First-principles data

Crystal; Space group; System; Functional; Remark; Result; lab value
Ga₂MnO₄(110) surface; #12; 8.6 Å film; PET-OMat-S (machine-learned potential); not the ground state; surface energy σ 0.78 J/m²; -
As₃Ga₂In₃Sb₂; #119; neutral In vacancy (next to 4 As), 30-atom cell, from the pure elements; TM; doubtful: it includes the strain energy of another functional's geometry; defect formation enthalpy ΔH_f 2.97 eV; -
Al₃Nb₂Zn(101̄0) surface; #194; 4.4 Å film; r²SCAN; -; "average nearest-neighbour interatomic distance 2.584 angstrom; slab thickness between the outermost nuclei 3.305 angstrom; shortest interatomic contact 2.489 angstrom"; -
SSiY₂(001) surface; #141; 11.3 Å film; optB88-vdW; -; vacuum work function 4.02 eV; -
Hg₅S₂Te₃; #22; substitutional Bi on the Te site (site 1 of 2), 1 in 9; HSE; -; ΔE_sub 1.53 eV; -
Nb₁₄PtV; #123; substitutional Mo on the Nb site (site 1 of 5), 1 in 28; PET-OMat-S (machine-learned potential); -; ΔE_sub -0.19 eV; -
RhCu6Ag2; Imm2; -; GGA-PBEsol; -; bulk elastic modulus 164 GPa; -
Co3Ge2; R-3m; (10-11) surface, 8.3 Å film; GGA-PBEsol; -; net magnetic moment μ 0.34 μB per atom; -
CsRbSe₄Y₂(112̄0) surface; #187; 8.4 Å film; HSE; -; ionization potential 4.84 eV; -
AgGeSc(101̄0) surface; #189; 13.8 Å film; r²SCAN; -; "average nearest-neighbour interatomic distance 2.689 angstrom; slab thickness between the outermost nuclei 12.20 angstrom; shortest interatomic contact 2.597 angstrom"; -
Cl₆HfLi₂; #148; isolated sheet, 3 layers; HSE06+D3; -; calculated minimum direct band gap 5.712 eV; -
Ni6BSi2; P31m; neutral B-on-Ni antisite (12-fold site), 27-atom cell; r²SCAN; doubtful: the result may have an error that comes from the set-up or the analysis; mean radial displacement of the defect's first coordination shell (positive outward) 0.105 angstrom; -
PrNiGe2; Cmcm; (001) surface, 4.2 Å film; GGA-PBEsol; -; "average nearest-neighbour interatomic distance 2.516 angstrom; slab thickness between the outermost nuclei 2.327 angstrom; shortest interatomic contact 2.330 angstrom"; -
InRhZnZr; #216; -; SevenNet-l3i5 (machine-learned potential); -; volume per atom 17.6 A^3/atom; -
Nb6RuAu; Pm-3; neutral Au-on-Ru antisite, 32-atom cell, from the pure elements; PET-OMat-S (machine-learned potential); -; defect formation enthalpy ΔH_f 0.10 eV; -
NdO₃Sc; #62; -; r²SCAN-L; -; net magnetic moment μ 0.60 μB per atom; -
CuF₃; #182; neutral Cu vacancy, 24-atom cell; r²SCAN+D3(BJ)-ATM; doubtful: the cells may be in different spin or electronic states, so their differences needn't come from the stated change; net spin magnetisation per cell 1 Bohr magnetons; -
C₂InSiTi₄(112̄0) surface; #187; 7.7 Å film; r²SCAN+SOC; doubtful: it includes the strain energy of another functional's geometry; surface energy σ 2.36 J/m²; -
In₃MgPd₄; #139; neutral Pd antisite on the In site (8-fold site), 32-atom cell, from the pure elements; optB88-vdW; doubtful: it includes the strain energy of another functional's geometry; defect formation enthalpy ΔH_f 0.36 eV; -
InOTi₃; #63; neutral Ti vacancy (14-fold site), 30-atom cell, from the pure elements; optB88-vdW; doubtful: it includes the strain energy of another functional's geometry; defect formation enthalpy ΔH_f 1.65 eV; -
CuLi₅O₄; #12; neutral Cu vacancy, 40-atom cell, from the pure elements; GGA-PBEsol; -; defect formation enthalpy ΔH_f 5.55 eV; -
Hf3MoRu2; P4/mmm; (110) surface, 4.5 Å film; r²SCAN+SOC; -; density of states within about 0.2 eV of the Fermi energy 0.791 states/eV per atom; -
Au₃Ca₂Sr(110) surface; #123; 12.9 Å film; HSE; -; calculated VBM–CBM gap 0.00 eV; -
Ta3NbO8F4; Pmm2; -; GGA-PBEsol; -; volume per atom 15.2 A^3/atom; -
SnBr2; P-3m1; sheet, 1 layer; rev-vdW-DF2; -; calculated VBM–CBM gap 2.27 eV; bulk SnBr2 (Pnma): band gap = 3.4 eV (powder, 300 K, diffuse reflectance)
Ag₄AuIn(100) surface; #12; 8.7 Å film; HSE; doubtful: the k-mesh, or the interpolation on it, may be too coarse; vacuum work function 4.18 eV; -
Cl₄FH₃K₂V₂; #69; -; r²SCAN; -; largest single-site spin moment (m_max) 1.803 Bohr magnetons; -
Al₃Ga₃InSb₇; #44; neutral Ga vacancy (site 1 of 3), 28-atom cell; HSE; -; calculated energy separation between the highest filled and lowest empty states 0.000 eV; -
Ir5Pd; P-3m1; (10-10) surface, 7.0 Å film; BLYP; doubtful; density of states within about 0.2 eV of the Fermi energy 1.232 states/eV per atom; -
CaPdO3; P6322; -; r²SCAN; -; "unit cell dimension a 5.437 angstrom; length of lattice vector c 5.322 angstrom"; -
HfOsAs; P31m; neutral Hf vacancy, 27-atom cell; HSE; -; density of states within about 0.4 eV of the Fermi energy 0.259 states/eV per atom; -
CuInS₃Sr(010) surface; #11; 7.8 Å film; TASK; -; ionization potential 4.74 eV; -